{"compound": "RuAg", "space_group": "Cmmm", "method": "PET-OMat-S (machine-learned potential)", "mean atomic volume [Å^3/atom]": 16}
{"compound": "TaSnPtS6", "space_group": "P3m1", "system": "at 3 GPa", "method": "LDA", "mean atomic volume [Å^3/atom]": 18}
{"compound": "GeBiSbSe4", "space_group": "I-4m2", "method": "PBE", "mean atomic volume [Å^3/atom]": 27}
{"compound": "Ca2Au2Pb", "space_group": "P4/mbm", "method": "PBE", "mean atomic volume [Å^3/atom]": 26, "expt.": "volume 24.72 Å³/atom (293 K, diffraction)"}
{"compound": "ordered Mg0.75Zn0.25O", "space_group": "P4/mmm", "method": "PBE+D3", "mean atomic volume [Å^3/atom]": 10}
{"compound": "W3VSi8", "space_group": "P2/m", "method": "r2SCAN", "mean atomic volume [Å^3/atom]": 13}
{"compound": "PtSn", "space_group": "Pm-3m", "method": "PBEsol", "mean atomic volume [Å^3/atom]": 18, "expt.": "PtSn (P63/mmc): volume 19.91 Å³/atom (diffraction)"}
{"compound": "SnGeSi4O12", "space_group": "C2", "system": "under 8 GPa", "method": "PET-OMat-S+D3(BJ) (machine-learned potential)", "mean atomic volume [Å^3/atom]": 11}
{"compound": "Mo4Te3", "space_group": "R-3m", "system": "+0.8% equibiaxial strain in (0001)", "method": "PBE", "mean atomic volume [Å^3/atom]": 20}
{"compound": "CaCdCo4O8", "space_group": "F-43m", "system": "under 10 GPa", "method": "MACE-MPA-0 (machine-learned potential)", "mean atomic volume [Å^3/atom]": 10}
{"compound": "RuNbO4", "space_group": "Cmmm", "method": "PET-OMat-S (machine-learned potential)", "mean atomic volume [Å^3/atom]": 12}
{"compound": "ordered In0.75Ga0.25N", "space_group": "Pm", "system": "+1.6% uniaxial deformation along [010]", "method": "PET-OMat-S (machine-learned potential)", "mean atomic volume [Å^3/atom]": 15}
{"compound": "Sr3ReH7", "space_group": "P6_3/mmc", "method": "PET-OMat-S (machine-learned potential)", "mean atomic volume [Å^3/atom]": 16}
{"compound": "YSc4N5", "space_group": "I4/m", "system": "+2% equibiaxial strain in (110)", "method": "r2SCAN", "mean atomic volume [Å^3/atom]": 12}
{"compound": "SbCoS3", "space_group": "P4mm", "method": "rev-vdW-DF2", "mean atomic volume [Å^3/atom]": 19}
{"compound": "In2AlAs2Sb", "space_group": "P3m1", "system": "-1.6% biaxial strain in the (0001) plane", "method": "MACE-MPA-0 (machine-learned potential)", "mean atomic volume [Å^3/atom]": 29}
{"compound": "Sr2ZrGeS6", "space_group": "P-3m1", "system": "at 4.5 GPa", "method": "PET-OMat-S (machine-learned potential)", "mean atomic volume [Å^3/atom]": 22}
{"compound": "Pb5Zr3Sn2O15", "space_group": "R3m", "method": "MACE-MPA-0 (machine-learned potential)", "mean atomic volume [Å^3/atom]": 15}
{"compound": "ScCuSTe", "space_group": "Pmm2", "system": "-3% uniaxial deformation along [001]", "method": "PET-OMat-S (machine-learned potential)", "mean atomic volume [Å^3/atom]": 22}
{"compound": "W", "space_group": "Fm-3m", "method": "PBE", "mean atomic volume [Å^3/atom]": 16, "expt.": "W (Im-3m): volume 15.85 Å³/atom (diffraction)"}
{"compound": "B2 CuZr", "system": "+1.5% equibiaxial strain in (111)", "method": "PBEsol", "mean atomic volume [Å^3/atom]": 17}
{"compound": "IrIn2", "space_group": "Fddd", "method": "SevenNet-0 (machine-learned potential)", "mean atomic volume [Å^3/atom]": 21}
{"compound": "AsSb3Se2Te4", "space_group": "Pm", "method": "PET-OMat-S+D3(BJ) (machine-learned potential)", "mean atomic volume [Å^3/atom]": 29}
{"compound": "LiPtInGa", "space_group": "F-43m", "method": "PBE", "mean atomic volume [Å^3/atom]": 17}